DFT results

compound & symmetry & case & theory & remark & result & experiment \\
\hline
MgCdZn$_{2}$O$_{4}$ & No. 8 & - & PBEsol & - & cell volume per atom 12.9 Å^3/atom & - \\
MgGa$_{2}$O$_{4}$ (magnesium gallate) & No. 139 & - & r2SCAN & - & formation energy from the elements -1.54 eV per atom & - \\
Sc5GaN6 & P-3m1 & - & r2SCAN & - & cell volume per atom 11.0 Å^3/atom & - \\
cubic ZrO2 & Fm-3m & - & PBE & - & computed VBM–CBM gap 3.40 eV & band gap 5.8 eV (cubic fluorite, indirect) \\
HfSnO$_{4}$ & No. 65 & - & WC & without LO-TO splitting & highest-frequency Γ mode without LO–TO splitting 757 cm^-1 & - \\
ZrWMo$_{2}$S$_{8}$ & No. 25 & -2% uniaxial strain along [100] & PBE+D3(BJ) & - & strain energy E$_{s}$ 4.660 meV/atom; σ (uniaxial, tension positive) -4.087 GPa & - \\
Mg$_{2}$Zn$_{3}$SeTe$_{4}$ & No. 44 & - & LDA & - & mass density 4.972 g/cm3; average nearest-neighbor distance 2.602 Å; a 4.272 Å; lattice constant b 4.292 Å; c lattice constant 30.38 Å; mean distance d$_{avg}$ of the 4 nearest atoms from the Mg site 2.691 Å & - \\
Cu$_{4}$Al$_{3}$ & No. 12 & +1% biaxial strain in the (001) plane & PBEsol & - & cell volume per atom 12.9 Å^3/atom & - \\
Sc2InGaO6 & R3 & -1.2% biaxial strain in the (0001) plane & SevenNet-l3i5 (machine-learned potential) & - & strain energy E$_{s}$ 3.436 meV/atom; average in-plane stress (tensile positive) -3.912 GPa & - \\
chalcopyrite zinc tin phosphide & - & - & PBE+D3(BJ) & - & cell volume per atom 22.9 Å^3/atom & - \\
alpha-silicon nitride & - & +1.5% biaxial strain in the (0001) plane, other dimensions held & GFN1-xTB (tight binding) & - & hole effective mass m$_{h}$* harmonically averaged over directions 2.420 mₑ & - \\
In$_{3}$AlN$_{4}$ & No. 25 & - & PBE & - & mass density 6.093 g/cm3; average nearest-neighbor distance 2.044 Å; a 3.437 Å; lattice constant b 6.941 Å; c lattice constant 4.884 Å; mean distance d$_{avg}$ of the 4 nearest atoms from the N site 2.120 Å & - \\
TiMoC & No. 160 & - & PBE & - & cell volume per atom 12.8 Å^3/atom & - \\
Nb$_{2}$VRe$_{3}$Ge$_{3}$ & No. 46 & - & PBE & - & formation energy from the elements -0.15 eV per atom & - \\
ZrCl4 & P2/c & -1% uniaxial strain along [100] & HSE06@PBE & - & computed minimum direct energy gap 5.208 eV & - \\
delta-tungsten mononitride & No. 187 & +2% biaxial strain in the (0001) plane & LDA & - & density of states within about 0.2 eV of the Fermi energy 0.484 states/eV per atom; ⟨v$_{F}$⟩ 7.239 10⁵ m/s; strain energy E$_{s}$ 17.06 meV/atom; average in-plane stress (tensile positive) 13.10 GPa & - \\
GeSiO$_{4}$ & No. 65 & - & LDA & - & computed VBM–CBM gap 3.35 eV & - \\
BaPbFeBiO$_{6}$ & No. 216 & spins alternating (111) planes & PBEsol & doubtful: the gap is so narrow that the bands may be crossed or inverted & computed VBM–CBM gap 0.09 eV & - \\
Li$_{5}$Sb & No. 155 & - & PBE & - & formation energy from the elements -0.32 eV per atom & - \\
B8 barium oxide & - & +0.5% biaxial strain in the (0001) plane & PBE+D3(BJ) & - & computed minimum direct energy gap 2.482 eV & unstrained BaO (NaCl type, Fm-3m): smallest direct gap 3.98 eV (single crystal, 2 K, direct gap at X point) \\
Cd$_{2}$HgTe$_{3}$ & No. 119 & - & vdW-DF2 & - & c$_{44}$ 13.88 GPa; Poisson's ratio (Voigt–Reuss–Hill average) 0.365; polycrystalline longitudinal elastic wave velocity v$_{l}$ 2.763 km s⁻¹; polycrystalline shear wave velocity 1.274 km s⁻¹; θ$_{D}$^el 125.2 K & - \\
Sr$_{3}$PbF$_{8}$ & No. 221 & - & LDA (VWN) & - & computed VBM–CBM gap 5.01 eV & - \\
L12 Fe$_{3}$Ga & - & -1.5% uniaxial strain along [001] & PBEsol & - & magnetization M 1.74 Bohr magnetons per atom & - \\
Li2SrNb2O7 & I4/mmm & -3% biaxial strain in the (001) plane & MACE-MPA-0 (machine-learned potential) & - & cell volume per atom 12.2 Å^3/atom & unstrained Li2SrNb2O7 (I4/mmm): volume 11.76 Å³/atom (diffraction) \\